Simulation summary

At the rev-vdW-DF2 level, Sn2Ge2SSe3 (Pm) (2 + 2 superlattice) shows a theoretical band gap of 0.52 eV.
At the MACE-MPA-0 (machine-learned potential) level, ZrNbFe (P4/mmm) (1 + 1 superlattice) shows a volume of 17.0 Å³/atom.
In the lab, SnS2 (P63mc) shows a band gap of 2.22 eV (4-layer polytype, optical absorption). According to LDA (VWN), 4H-tin disulfide has a theoretical band gap of 1.25 eV.
At the PBEsol+DMFT level, WRh₂ (Cmcm, #63) shows a largest lasting moment of a d shell in the paramagnet of 0.046 μB, a largest instantaneous moment of a d shell of 1.273 μB and a mass enhancement of the quasiparticles of 1.092.
At the DFT (LDA) level, HfGeN₂O (I4mm, #107) (remark: doubtful: the gap is so narrow that the bands may be crossed or inverted) shows a theoretical band gap of 0.11 eV.
According to rSCAN, ordered MgAu₂Al₀.₅Ga₀.₅ (P3̄m1, #164) (superlattice with a 1 + 1 repeat) has a density of states within about 0.4 eV of the Fermi level of 0.211 states/eV per atom.
At the PET-OMat-S (machine-learned potential) level, silver indium sulfide (AgInS₂) (R3̄m, #166) shows an elastic constant C11 of 115.4 GPa, an elastic constant C12 of 50.70 GPa, an elastic constant C13 of 48.47 GPa, an elastic constant C33 of 90.86 GPa and an elastic constant C44 of -7.47 GPa.
At the PBEsol+DMFT level, anti-CdI2-type dititanium oxide shows a theoretical band gap of 0.00 eV.